First-principles data

| formula | space group | case | method | remark | result | measured |
|---|---|---|---|---|---|---|
| CaMnBr6 | C2 | - | r²SCAN+rVV10 | - | formation energy -1.54 eV per atom | - |
| KMgAsCl6 | P312 | - | r2SCAN | - | cell volume per atom 28.1 Å3/atom | - |
| Cs2GeF2Cl4 | I4/mmm | at 4 GPa | HISS | - | calculated electronic band gap 4.76 eV | - |
| CrB-type VB | Cmcm | - | r²SCAN-L | - | cell volume per atom 9.0 Å3/atom | volume = 9.16 Å³/atom (295 K, diffraction) |
| nickel stannate | R-3, #148 | -0.75% [11-20] uniaxial strain | HSE06 | - | calculated electronic band gap 3.37 eV | - |
| HfCuZn | Immm, #71 | - | PBEsol | - | density of states within about 0.2 eV of the Fermi energy 0.586 states/eV per atom; G_H 51.22 GPa; polycrystalline Young's modulus (Hill) 135.7 GPa; directionally averaged bare plasma frequency 5.268 eV; direction-averaged ρλ 9.641 10⁻¹⁶ Ω m²; ν (Hill average) 0.324 | - |
| NaAlPo2 | I4/mcm, #140 | - | PBEsol | doubtful | orientationally averaged electronic relative permittivity ε_r,∞ 10.78; directionally averaged long-wavelength refractive index 3.283 | - |
| Y6C3Se2S | C2/m | +0.5% biaxial strain in the (001) plane | r2SCAN | - | lowest optical phonon frequency at Γ (imaginary shown as negative) 120.1 1/cm | - |
| GaAlB2N4 | Amm2 | +1.6% biaxial strain in the (001) plane | WC | - | calculated lowest direct bandgap 3.018 eV | - |
| BZO | I4/mcm, #140 | -3% isotropic strain within the (001) plane | HSE06 | - | calculated electronic band gap 4.95 eV | unstrained BaZrO3 (cubic perovskite, Pm-3m): band gap = 5.33 eV |
| IrRh2Zn | I4/mmm, #139 | - | PBEsol+DMFT | - | long-time d-shell moment in the paramagnet (maximum over sites) 0.073 Bohr magnetons; maximum equal-time d-shell moment 1.233 Bohr magnetons; effective mass enhancement 1.102 | - |
| PbMg2ZnSeTe3 | Amm2, #38 | lattice fixed to that of HgMg2ZnSeTe3 | r2SCAN | without LO-TO splitting | highest Γ-point phonon frequency 296 1/cm | - |
| Co4P4SeS3 | R3 | +1.2% biaxial strain in the (10-10) plane | PBEsol | - | cell volume per atom 13.3 Å3/atom | - |
| La4S2TeSeH4 | C2/m, #12 | - | PBEsol | - | formation energy -1.54 eV per atom | - |
| In4NAs3 | R3m, #160 | -2.4% biaxial strain in (0001), no Poisson relaxation | r2SCAN | - | average nearest-neighbour interatomic distance 2.429 Å; shortest As–neighbor distance in the first coordination shell 2.546 Å; largest As–ligand distance in the first coordination shell 2.613 Å | - |
| Y3ScAg4 | Im-3m | - | PBEsol | - | formation energy -0.32 eV per atom | - |
| strontium hexafluorogermanate | Fm-3m, #225 | +2.4% biaxial strain in (111), no Poisson relaxation | PBEsol | without LO-TO splitting | highest Γ-point phonon frequency 606 1/cm | - |
| CuRh2Al4 | Cmmm, #65 | - | PET-OMat-S (machine-learned potential) | - | G_H 62.96 GPa; polycrystalline Young's modulus (Hill) 164.6 GPa; ν (Hill average) 0.307; polycrystalline P-wave velocity 6.111 km/s; polycrystalline transverse sound velocity 3.226 km/s; Debye temperature Θ_D from the average sound velocity 437.4 K | - |
| GeSi4 | I-4m2, #119 | at 0.5 GPa | PBEsol | - | calculated electronic band gap 0.38 eV | Si0.8Ge0.2 (alloy, amorphous): optical gap = 1.62 eV (film, hydrogenated (a-Si1-xGex:H), glow discharge) |
| SrZnP | C2/m | - | PET-OMat-S (machine-learned potential) | - | lowest optical phonon frequency at Γ (imaginary shown as negative) 91.51 1/cm | - |
| Sc2AlF9 | P-3m1, #164 | -2.4% biaxial strain in (0001), no Poisson relaxation | r²SCAN+D3(BJ)-ATM | - | calculated lowest direct bandgap 7.519 eV | - |
| Rb2SCl4IBr | I4 | on the lattice of K2SCl4IBr | HSE06 | - | calculated lowest direct bandgap 2.474 eV | - |
| SrCuSi | P-6m2, #187 | lattice fixed to that of SrGaSi | PBEsol | - | basal-plane ρλ 10.83 10⁻¹⁶ Ω m²; out-of-plane (c-axis) ρλ product 36.89 10⁻¹⁶ Ω m² | - |
| In6GaP4As3 | R3m, #160 | - | GW (G0W0 from r²SCAN) | - | calculated lowest direct bandgap 0.864 eV | - |
| Li2InGaTe4 | I-4 | - | HSE06 | - | formation energy -0.76 eV per atom | - |
| BeSnPAs | I2_12_12_1, #24 | - | r2SCAN | - | bulk elastic modulus 74 GPa | - |
| chalcopyrite ZnSnAs2 | I-42d | - | PET-OMat-S+D3(BJ) (machine-learned potential) | - | cell volume per atom 25.3 Å3/atom | volume = 25.04 Å³/atom (diffraction) |
| In2Al5P3As4 | R3m, #160 | - | HSE06 | - | formation energy -0.55 eV per atom | - |
| W3Nb | Cmcm | - | PET-OMAD-S (machine-learned potential) | - | bulk elastic modulus 257 GPa | - |
| Fe3Cu4Ga | P4/mmm | - | SevenNet-0 (machine-learned potential) | - | cell volume per atom 12.0 Å3/atom | - |
| Rb3KBr4F4 | Amm2, #38 | - | HSE06 | - | average electron effective mass 1.14 mₑ | - |
| MgHgTe2 | P3m1 | at 3 GPa | HSE06 | - | calculated electronic band gap 1.20 eV | - |